Calculated properties

At the r2SCAN+U level, ludwigite Ni5SnO4(BO3)2 shows a volume of 9.7 Å³/atom. Experiment gives Ni5SnO4(BO3)2 (Pnma) a volume of 9.66 Å³/atom (diffraction).
According to r²SCAN, BaIn2ZrSe6 [C2/m] has a volume of 31.4 Å³/atom.
According to r²SCAN, Cu2SnO5 [C2/c, no. 15] has a volume of 10.3 Å³/atom.
According to r2SCANh, BaInReO6 [P-6c2] has a volume of 15.8 Å³/atom.
According to r2SCAN+rVV10, Ga3SbAs2 [I-4m2] has a volume of 24.4 Å³/atom.
According to r2SCAN+rVV10, Ni2HfZrS6 [P2/m] has a volume of 18.7 Å³/atom.
According to r²SCAN, triniobium aluminide (Nb3Al) [P4/mmm, no. 123] has a volume of 17.5 Å³/atom.
At the r²SCAN level, Sr2ZnSiS5 [P4/nmm] shows a volume of 26.7 Å³/atom.
At the r²SCAN level, Ca5GeP2 [Pnma] shows a volume of 27.3 Å³/atom.
At the r²SCAN level, LiPt2Al [P21, no. 4] shows a volume of 13.9 Å³/atom.
At the r2SCAN+rVV10 level, NaScGe2S6 [C2/c, no. 15] shows a volume of 21.7 Å³/atom.
According to r2SCAN+U, MnCrOF2 [P1] has a volume of 12.8 Å³/atom.
According to r2SCAN+rVV10, NbCo2P3 [P-6m2, no. 187] has a volume of 13.0 Å³/atom.
At the r²SCAN level, TaPt2B [Cmcm, no. 63] (no spin) shows a volume of 13.3 Å³/atom.
According to r²SCAN, Sc2SbSe [Pmmn] has a volume of 23.4 Å³/atom.
At the r2SCAN+rVV10 level, Bi2CrSbS6 [P21/m, no. 11] shows a volume of 23.4 Å³/atom.
At the r2SCAN+rVV10 level, Fe3Zn3As4 [Pmc21, no. 26] shows a volume of 16.8 Å³/atom.
At the r²SCAN level, palladium monotelluride (PdTe) [P42/mmc, no. 131] shows a volume of 27.3 Å³/atom. In experiments on PdTe (P63/mmc), the volume is 21.17 Å³/atom (diffraction).
According to r²SCAN, TiGaSn [Cmmm] has a volume of 18.6 Å³/atom.
According to r²SCAN, calcium magnesium oxide (CaMgO2) [P2/m, no. 10] has a volume of 12.6 Å³/atom.
According to r²SCAN, TaTcSb [F-43m] has a volume of 20.0 Å³/atom.
At the r²SCAN level, Cs2CdGe4 [Pmmn, no. 59] (no spin) shows a volume of 37.0 Å³/atom.
According to r²SCAN, SrNb2S6 [P-31m] (no spin) has a volume of 24.9 Å³/atom.
According to r²SCAN, Ga2SiO5 [Cc, no. 9] (no spin) has a volume of 10.4 Å³/atom.